Crystal	Symmetry	System	measured	Functional	Calculated band gap [eV]
HfTi₂C₃	P3m1, no. 156	-	-	DD-RSH-CAM	1.0
LaPtAlSi2	I4mm	-	-	DFT-HSE06	0.0
Ti₂NbPt	Fm3̄m, no. 225	-	-	HISS+SOC	0.0
Zr₄GeSi	I422, no. 97	-1.5% (100) biaxial strain	-	r2SCAN+rVV10	0.0
AgAlS₂	P4₂/m, no. 84	lattice parameters set to AgAlSe₂ values	unstrained AgAlS2 (I-42d): band gap = 3.13 eV (single crystal, room-temperature gap)	DFT-r2SCAN	3.4
KCaSb	P4/nmm	-	-	DFT-HSE06	2.1
wurtzite AlAs	P6₃mc, no. 186	+2.4% strain along the [0001] axis, no transverse cell relaxation	unstrained AlAs (zincblende, F-43m): band gap = 2.15 eV (300 K, indirect)	AM05	1.5
Ga2Se3	R-3c	-	Ga2Se3 (phase not stated): band gap = 1.9 eV	DFT-HSE06	0.0
MoFeCoSi	F-43m	-	-	DFT-HSE06	0.0
Ag₂ZnSnSe₃S	Cm, no. 8	-	-	r2SCAN0	1.8
Zr₂PtNiGe₂	R3m, no. 160	-	-	evGW0@r2SCAN	1.3
YCuMo₂O₈	P1̄, no. 2	-	-	DSH	2.3
SrZrSi₂O₇	C2, no. 5	-1% (001) biaxial strain	-	rev-vdW-DF2	4.7
KNbO₃	Amm2, no. 38	-	-	HSEsol	3.2
PdGa₇	Fm3̄m, no. 225	-	-	DFT-HSE06	0.0
L10 FePt	P4/mmm, no. 123	+2% [100] uniaxial strain	-	r2SCAN-L	0.0